Computed values

SnSi2O6 (C2) was studied in PBEsol (remark: without LO-TO splitting), where its highest zone-center phonon frequency equals 1052 cm⁻¹.
B2 ScRu (+3% uniaxial strain along [110]) was studied in PBEsol (remark: without LO-TO splitting), where its highest zone-center phonon frequency equals 226 cm⁻¹.
Within MACE-MPA-0 (machine-learned potential), Tl2CuInCl6 (P-3m1) (remark: without LO-TO splitting) is found to have a highest zone-center phonon frequency of 255 cm⁻¹.
zinc blende Si0.5Ge0.5 (F-43m) was studied in MACE-MPA-0 (machine-learned potential) (remark: without LO-TO splitting), where its highest zone-center phonon frequency equals 316 cm⁻¹. In experiments on Si0.5Ge0.5 (diamond-type random alloy, Fd-3m), the highest zone-centre phonon is 490 cm⁻¹ (film, 300 K, Raman scattering).
Within PET-MAD-S 1.6 (machine-learned potential), In5B3N8 (Cmm2) (remark: without LO-TO splitting) is found to have a highest zone-center phonon frequency of 895 cm⁻¹.
Within PET-OMAD-S (machine-learned potential), WZ indium phosphide (remark: without LO-TO splitting) is found to have a highest zone-center phonon frequency of 321 cm⁻¹. When InP (zinc blende, F-43m) is measured, the highest zone-centre phonon is 305 cm⁻¹ (single crystal, 300 K, Raman scattering).
Within SevenNet-l3i5 (machine-learned potential), delafossite copper indium oxide (-1.6% biaxial strain in the (11-20) plane) (remark: without LO-TO splitting) is found to have a highest zone-center phonon frequency of 648 cm⁻¹. Experimentally, unstrained CuInO2 (3-layer polytype, R-3m) has a highest zone-centre phonon of 678 cm⁻¹ (powder, Raman).
ordered Sc0.5Ga0.5N (P3m1) (on the lattice of InGaN2) was studied in PBE (remark: without LO-TO splitting), where its highest zone-center phonon frequency equals 566 cm⁻¹.
Within PBE, L12 Ag3In (+3% uniaxial strain along [001]) (remark: doubtful: the k-mesh, or the interpolation on it, may be too coarse; without LO-TO splitting) is found to have a highest zone-center phonon frequency of 141 cm⁻¹.
Within PBEsol, zinc blende ZnSe (F-43m) (+2% uniaxial strain along [111], other dimensions held) (remark: without LO-TO splitting) is found to have a highest zone-center phonon frequency of 204 cm⁻¹. As measured, unstrained ZnSe (zinc blende, F-43m) has a highest zone-centre phonon of 205 cm⁻¹ (powder, 300 K, Raman scattering).
Co7Ir3 (P3m1) was studied in PET-OMat-S (machine-learned potential) (remark: without LO-TO splitting), where its highest zone-center phonon frequency equals 279 cm⁻¹.
A two-dimensional crystal of carbon (+2.4% biaxial strain in its plane) was studied in PBEsol (remark: without LO-TO splitting), where its highest zone-center phonon frequency equals 1447 cm⁻¹.
rock-salt TiC (Fm-3m) (-1% uniaxial strain along [001]) was studied in PBE (remark: without LO-TO splitting), where its highest zone-center phonon frequency equals 541 cm⁻¹.
ZrSn3C4 (P-43m) (+1.5% uniaxial strain along [001], other dimensions held) was studied in PBEsol (remark: without LO-TO splitting), where its highest zone-center phonon frequency equals 682 cm⁻¹.
RhAl3 (Pm-3m) (-2% uniaxial strain along [111]) was studied in PET-OMat-S (machine-learned potential) (remark: without LO-TO splitting), where its highest zone-center phonon frequency equals 366 cm⁻¹.
Within GFN1-xTB (tight binding), ordered Ge0.25Si0.75 (P-4m2) (remark: without LO-TO splitting) is found to have a highest zone-center phonon frequency of 436 cm⁻¹. In the lab, Ge0.25Si0.75 (diamond-type random alloy, Fd-3m) shows a highest zone-centre phonon of 502 cm⁻¹ (film, 300 K, Raman scattering).